Simulation summary

Formula  Symmetry  System  measured  Method  Remark  Result
zinc chromate  No. 63  temperature: 300  -  HSE06  -  phonon thermal conductivity in the direction of highest conductivity at 300 K from HSE06 Boltzmann transport calculations 4.30 W/(m·K); HSE06-BTE average κ_lat at 300 K with no isotope scattering 3.17 W/(m·K); Γ_4ph/Γ_total of heat-carrying modes (300 K, BTE, HSE06) 9.8 %; cutoff MFP giving half of the total lattice thermal conductivity at 300 K by the BTE with the HSE06 hybrid functional 10.1 nm; κph(300 K) along a from HSE06 Boltzmann transport calculations 4.30 W/(m·K); κph,b (300 K, HSE06 BTE) 2.81 W/(m·K)
Ga₂CuAgTe₂Se₂  No. 5  temperature: 300  -  HSE06  -  phonon thermal conductivity in the direction of highest conductivity at 300 K from HSE06 Boltzmann transport calculations 2.32 W/(m·K); HSE06-BTE average κ_lat at 300 K with no isotope scattering 2.07 W/(m·K); Γ_4ph/Γ_total of heat-carrying modes (300 K, BTE, HSE06) 17.1 %; cutoff MFP giving half of the total lattice thermal conductivity at 300 K by the BTE with the HSE06 hybrid functional 90.7 nm; κph(300 K) along a from HSE06 Boltzmann transport calculations 1.87 W/(m·K); κph,b (300 K, HSE06 BTE) 1.99 W/(m·K)
magnesium vanadium oxide Mg₄VO₅  No. 166  temperature: 300  -  HSE06  without scattering by spins  phonon thermal conductivity in the direction of highest conductivity at 300 K from HSE06 Boltzmann transport calculations 28.70 W/(m·K); HSE06-BTE average κ_lat at 300 K with no isotope scattering 26.81 W/(m·K); κph(300 K) along a from HSE06 Boltzmann transport calculations 28.70 W/(m·K); κph,b (300 K, HSE06 BTE) 28.70 W/(m·K); BTE-predicted c-direction phonon thermal conductivity κph at 300 K in HSE06 16.78 W/(m·K)
magnesium hafnium nitride MgHfN₂  No. 141  temperature: 300  -  HSE06  -  phonon thermal conductivity in the direction of highest conductivity at 300 K from HSE06 Boltzmann transport calculations 16.06 W/(m·K); HSE06-BTE average κ_lat at 300 K with no isotope scattering 15.60 W/(m·K); Γ_4ph/Γ_total of heat-carrying modes (300 K, BTE, HSE06) 10.5 %; cutoff MFP giving half of the total lattice thermal conductivity at 300 K by the BTE with the HSE06 hybrid functional 238.1 nm; κph(300 K) along a from HSE06 Boltzmann transport calculations 16.06 W/(m·K); κph,b (300 K, HSE06 BTE) 16.06 W/(m·K)
Ga₃CuAs₂Te₂  No. 115  -  -  HSE06  -  phonon thermal conductivity in the direction of highest conductivity at 300 K from HSE06 Boltzmann transport calculations 13.80 W/(m·K)
magnesium metasilicate perovskite  -  temperature: 300, grain: 1000  thermal conductivity 5.1 W/(m K) (polycrystal, 295 K)  HSE06  -  phonon thermal conductivity in the direction of highest conductivity at 300 K from HSE06 Boltzmann transport calculations 16.54 W/(m·K); HSE06-BTE average κ_lat at 300 K with no isotope scattering 16.29 W/(m·K); Γ_4ph/Γ_total of heat-carrying modes (300 K, BTE, HSE06) 7.3 %; cutoff MFP giving half of the total lattice thermal conductivity at 300 K by the BTE with the HSE06 hybrid functional 49.8 nm; κph(300 K) along a from HSE06 Boltzmann transport calculations 15.20 W/(m·K); κph,b (300 K, HSE06 BTE) 16.32 W/(m·K)
bismuth scandium oxide BiScO₄  No. 13  temperature: 300  -  HSE06  -  phonon thermal conductivity in the direction of highest conductivity at 300 K from HSE06 Boltzmann transport calculations 12.94 W/(m·K); HSE06-BTE average κ_lat at 300 K with no isotope scattering 11.74 W/(m·K); Γ_4ph/Γ_total of heat-carrying modes (300 K, BTE, HSE06) 2.6 %; cutoff MFP giving half of the total lattice thermal conductivity at 300 K by the BTE with the HSE06 hybrid functional 79.9 nm; κph(300 K) along a from HSE06 Boltzmann transport calculations 11.90 W/(m·K); κph,b (300 K, HSE06 BTE) 10.40 W/(m·K)
bismuth magnesium tin oxide Bi₂MgSnO₆  No. 14  temperature: 300  -  HSE06  -  phonon thermal conductivity in the direction of highest conductivity at 300 K from HSE06 Boltzmann transport calculations 1.38 W/(m·K); HSE06-BTE average κ_lat at 300 K with no isotope scattering 1.30 W/(m·K); Γ_4ph/Γ_total of heat-carrying modes (300 K, BTE, HSE06) 33.2 %; cutoff MFP giving half of the total lattice thermal conductivity at 300 K by the BTE with the HSE06 hybrid functional 1.6 nm; κph(300 K) along a from HSE06 Boltzmann transport calculations 1.26 W/(m·K); κph,b (300 K, HSE06 BTE) 1.27 W/(m·K)